{"compound": "GaBN2", "space_group": "P3m1, no. 156", "system": "biaxial ε∥ = +2%, (0001) plane", "method": "G0W0+BSE", "n_BSE(589 nm)": 2.388}
{"compound": "KAgZn2F6", "space_group": "P4/mmm", "method": "PBEsol", "formation energy per atom [eV/atom]": -2.12}
{"compound": "PdRuSi2", "space_group": "P4mm", "method": "r2SCAN", "crystal density [g/cm3]": 8.028, "average nearest-neighbor distance [Å]": 2.446, "cell length a [Å]": 3.212, "lattice parameter c [Å]": 5.285, "mean distance between the ruthenium site and the 10 closest atoms [Å]": 2.697}
{"compound": "WCo7", "space_group": "Fm-3m", "method": "optB88-vdW", "net magnetization [μ_B/atom]": 0.94}
{"compound": "Sc6Te2S", "space_group": "C2/m", "method": "PET-OMat-S (machine-learned potential)", "G_VRH [GPa]": 40.13, "aggregate Young's modulus Y (VRH) [GPa]": 101.7, "Poisson's ratio (Voigt–Reuss–Hill average)": 0.267, "longitudinal sound velocity vl (polycrystalline) [km/s]": 5.235, "isotropic aggregate VS [km/s]": 2.950, "Debye temperature ΘD from the average sound velocity [K]": 347.2}
{"compound": "rhombohedral tungsten disulfide", "system": "+1% [1-100] uniaxial strain", "method": "M06-2X", "calculated band-gap energy [eV]": 3.68, "experiment": "unstrained WS2 (3R, R3m): optical gap 2.07 eV"}
{"compound": "GaNiTa", "space_group": "P-62m, no. 189", "system": "biaxial ε∥ = -2%, (0001) plane", "method": "r2SCAN", "cell volume per atom [Å3/atom]": 13.8}
{"compound": "Cd6SiO8", "space_group": "Fm-3m, no. 225", "system": "under 2 GPa", "method": "HSE06", "cell length a [Å]": 9.184, "crystal density [g/cm3]": 7.122, "average nearest-neighbor distance [Å]": 2.081, "mean distance between the silicon site and the 6 closest atoms [Å]": 1.836}
{"compound": "Zn2Cd4S3Te3", "space_group": "Cm, no. 8", "system": "(001) biaxial strain, ε∥ = +1%, ε⊥ = 0", "method": "HSE06", "calculated direct band gap [eV]": 0.996, "strain energy Es [meV per atom]": 1.608, "mean in-plane normal stress in the tension-positive convention [GPa]": 1.149}
{"compound": "C2H8FN4O4P", "space_group": "Cc, no. 9", "system": "under 4.5 GPa", "method": "r²SCAN+D3(BJ)", "frequency of the lowest Γ-point optical mode (negative values denote imaginary frequencies) [cm^-1]": 39.35}
{"compound": "LiAuPd6", "space_group": "P4/mmm, no. 123", "method": "LDA", "near-Fermi-level density of states (DOS, window half-width ≈ 0.2 eV) [states/eV per atom]": 1.033}
{"compound": "ZnYKCl6", "space_group": "P312, no. 149", "method": "BEEF-vdW", "effective mass of electrons [m₀]": 0.77}
{"compound": "ordered InSe0.5S0.5", "space_group": "P-3m1, no. 164", "method": "rev-vdW-DF2", "remark": "without LO-TO splitting", "highest Γ-point phonon frequency [cm^-1]": 267}
{"compound": "ordered Zr0.8Ti0.2N", "space_group": "C2/m, no. 12", "system": "fixed Zr4TiO5 cell", "method": "BLYP", "near-Fermi-level density of states (DOS, window half-width ≈ 0.2 eV) [states/eV per atom]": 0.404}
{"compound": "C6H8N3S5Re", "space_group": "P-1, no. 2", "method": "HSE06+D3(BJ)", "calculated band-gap energy [eV]": 2.24}
{"compound": "Al2Co3Pt3", "space_group": "Pmmm, no. 47", "method": "PBEsol", "frequency of the lowest Γ-point optical mode (negative values denote imaginary frequencies) [cm^-1]": 67.55}
{"compound": "spinel cadmium chromium sulfide", "method": "PBEsol", "cell length a [Å]": 10.16, "crystal density [g/cm3]": 4.369, "average nearest-neighbor distance [Å]": 2.401, "experiment": "a = 10.19 Å (spinel), density 4.23 g/cm³ (spinel)"}
{"compound": "scandium(III) sulfide", "space_group": "Fddd, no. 70", "system": "-1.6% [001] uniaxial strain", "method": "r2SCAN", "cell volume per atom [Å3/atom]": 21.2}
{"compound": "hafnium oxysulfide", "space_group": "P213, no. 198", "system": "+1.5% [001] uniaxial strain", "method": "optB88-vdW", "calculated direct band gap [eV]": 3.460}
{"compound": "C6Cl8O4", "space_group": "P-1", "system": "at 3 GPa", "method": "LDA", "cell volume per atom [Å3/atom]": 14.0}
{"compound": "Ni8Co4Fe", "space_group": "C2/m, no. 12", "system": "under 8 GPa", "method": "PBEsol", "cell volume per atom [Å3/atom]": 10.1}
{"compound": "AlNb3N2", "space_group": "P63/mmc, no. 194", "method": "HSEsol", "near-Fermi-level density of states (DOS, window half-width ≈ 0.4 eV) [states/eV per atom]": 0.465, "G_VRH [GPa]": 112.6, "aggregate Young's modulus Y (VRH) [GPa]": 291.9, "elastic constant C11 [GPa]": 364.1, "elastic constant C12 [GPa]": 194.9, "elastic constant C13 [GPa]": 160.6}
{"compound": "Co6Rh3CuRu4", "space_group": "Pm, no. 6", "method": "PBEsol", "formation energy per atom [eV/atom]": 0.15}
{"compound": "Ba2TiSnO6", "space_group": "P4/mmm", "system": "-0.75% uniaxial strain along [001]", "method": "HSE06", "calculated band-gap energy [eV]": 3.26}
{"compound": "ordered Ta1.5Nb0.5O5", "space_group": "Cm, no. 8", "system": "biaxial ε∥ = +1.6%, (001) plane", "method": "r²SCAN+rVV10", "calculated band-gap energy [eV]": 2.25}
{"compound": "CaFeRhP2", "space_group": "I-4m2", "method": "TM", "remark": "doubtful: it includes the strain energy of another functional's geometry", "formation energy per atom [eV/atom]": -0.87}
{"compound": "Ga3Co6Fe", "space_group": "P21/m, no. 11", "method": "HSE06", "calculated band-gap energy [eV]": 0.00}
{"compound": "ZnMn3Ge2", "space_group": "P6/mmm, no. 191", "method": "PBEsol", "near-Fermi-level density of states (DOS, window half-width ≈ 0.2 eV) [states/eV per atom]": 1.009, "spin polarization near the Fermi level [%]": 7.42, "largest atomic spin magnetic moment [μ_B]": 1.661, "MAE per unit volume (positive for easy-axis anisotropy) [MJ/m³]": -1.817, "orbital moment of the most magnetic element [μ_B]": 0.009, "G_VRH [GPa]": 71.11}
{"compound": "Au3Nb4", "space_group": "P6/mmm, no. 191", "method": "r2SCAN", "K0 [GPa]": 192}
{"compound": "ScGa2AlN4", "space_group": "Pm", "method": "GLLB-SC", "effective mass of electrons [m₀]": 0.29}
{"compound": "Hg3SiS2F6", "space_group": "P-3m1, no. 164", "method": "SevenNet-l3i5+D3(BJ) (machine-learned potential)", "cell volume per atom [Å3/atom]": 17.7}
{"compound": "chromium sulfide bromide", "space_group": "Pmmn, no. 59", "system": "fixed CrSCl cell", "method": "HSE06", "net magnetization [μ_B/atom]": 1.00, "experiment": "unstrained CrSBr (orthorhombic layered van der Waals, Pmmn): saturation moment per atom 0.9167 μB (single crystal, in a saturating field, magnetization)"}